crystal & symmetry & system & functional & remark & result & measured \\
\hline
MgZn$_{3}$S$_{4}$ & P$\bar{4}$3m & - & r2SCANh & - & atomic volume 20.3 Å3/atom & - \\
SrPd$_{2}$Au$_{3}$ & P6/mmm & - & DFT-r2SCAN & - & net magnetization 0.00 Bohr magnetons per atom & - \\
Ti$_{3}$Ta$_{3}$Si$_{2}$B & P$\bar{6}$2m & NSP calculation & DFT-r2SCAN & - & atomic volume 15.1 Å3/atom & - \\
K$_{2}$SrSn$_{4}$ & P2$_{1}$/m & - & DFT-r2SCAN & - & atomic volume 38.0 Å3/atom & - \\
RbRu$_{2}$O$_{6}$ & Fd$\bar{3}$m & - & DFT-r2SCAN & - & maximum local moment m$_{max}$ 1.04 Bohr magnetons; saturation magnetization 0.00 T; unsigned degree of spin polarisation at E$_{F}$ 0.0 %; E(lowest non-FM order) − E(FM) -51.8 meV per magnetic atom & - \\
Cs$_{2}$TiTeO$_{6}$ & Fm$\bar{3}$m & - & DFT-r2SCAN & - & mass density 6.58 g/cc; formation energy with respect to competing phases 367 meV per atom; cohesive energy 4.26 eV/atom & - \\
POI$_{2}$Br & C2/m & - & DFT-HSE06 & - & calculated band gap 3.05 eV & - \\
Ta2TeSe3 & P3m1 & - & r2SCAN+rVV10 & - & atomic volume 23.7 Å3/atom & - \\
Zn$_{3}$MnO$_{4}$ & R3m & - & r2SCAN+U+rVV10 & - & net magnetization 0.00 Bohr magnetons per atom & - \\
MgZn$_{2}$N$_{2}$ & P$\bar{3}$m1 & - & DD-RSH-CAM with spin-orbit coupling & - & calculated bandgap difference (lowest direct − fundamental, DD-RSH-CAM) 0.00 eV & - \\
Ag$_{2}$HgSiTe$_{4}$ & I$\bar{4}$2m & - & DFT-HSE06 & - & calculated band gap 0.68 eV & - \\
Cu13Ti5Se16 & Pmm2 & - & r2SCAN+rVV10 & the magnetic order is undecided & maximum local moment m$_{max}$ 0.65 Bohr magnetons; saturation magnetization 0.02 T; E(lowest non-FM order) − E(FM) 0.0 meV per magnetic atom & - \\
(SeOCl$_{2}$)(PO$_{2}$Cl$_{3}$) & P1 & - & r2SCAN+rVV10 & - & enthalpy of formation -0.89 eV/atom & - \\
AgHg$_{2}$AlSe$_{4}$ & I$\bar{4}$2m & - & r2SCAN+rVV10 & - & atomic volume 26.6 Å3/atom & - \\
K$_{2}$FeGeTe$_{4}$ & I$\bar{4}$2m & - & DFT-r2SCAN & - & net magnetization 0.50 Bohr magnetons per atom & - \\
CaBiO$_{2}$I & I4mm & - & G0W0@r2SCAN (with r2SCAN's spin-orbit coupling added) & - & calculated E$_{g}$^dir (G0W0+SOC) 3.37 eV; calculated difference between the direct and fundamental band gaps (G0W0+SOC) 0.15 eV & - \\
KCr3O2N2 & R-3m & - & DFT-r2SCAN & - & enthalpy of formation -1.49 eV/atom & - \\
MnReO$_{4}$ & Cm & - & DFT-r2SCAN & - & net magnetization 0.00 Bohr magnetons per atom & - \\
YbBrF & P4/nmm & - & r2SCAN+rVV10 & - & net magnetization 0.00 Bohr magnetons per atom & - \\
Bi$_{2}$TeSe$_{2}$ & Pnma & - & r2SCAN+rVV10 & - & atomic volume 31.4 Å3/atom & Bi2TeSe2 (R-3m): volume = 29.43 Å³/atom (diffraction) \\
TiW$_{2}$SiB$_{4}$ & Pmmm & - & DFT-PBE & - & atomic volume 9.9 Å3/atom & - \\
CaLuMnGe$_{2}$ & Cmcm & - & DFT-r2SCAN & - & enthalpy of formation -0.66 eV/atom & - \\
Rb$_{2}$RhF$_{6}$ & P$\bar{3}$m1 & - & DFT-r2SCAN & - & net magnetization 0.00 Bohr magnetons per atom & - \\
MnFeCo$_{2}$ & F$\bar{4}$3m & - & DFT-r2SCAN & - & maximum local moment m$_{max}$ 3.17 Bohr magnetons; saturation magnetization 2.42 T; unsigned degree of spin polarisation at E$_{F}$ 36 %; E(lowest non-FM order) − E(FM) 138 meV per magnetic atom & - \\